Calculated properties

Al5 As2 P3 [I-4m2, #119] | GGA-PBEsol (remark: doubtful) | electron effective mass: 0.32 mₑ
willemite-II Si3N4 [I-43d], -3% biaxial strain in the (111) plane | GGA-PBE | lowest optical phonon frequency at Γ (imaginary shown as negative): 267.5 cm-1 | orientationally averaged electronic relative permittivity εr,∞: 4.652; vs experiment: unstrained Si3N4 (amorphous): electronic permittivity 4.2
Ca1 Co1 Ni1 P2 [I-4m2, #119], +2.4% uniaxial strain parallel to [001] | GGA-PBEsol | atomic volume: 13.9 A^3/atom
A-type yttrium oxide [P-3m1, #164] | PBE+D3(BJ)-ATM (remark: without LO-TO splitting) | highest optical phonon frequency at Γ: 495 cm-1; vs experiment: Y2O3 (Ia-3): highest zone-centre phonon 592 cm⁻¹ (powder, Raman)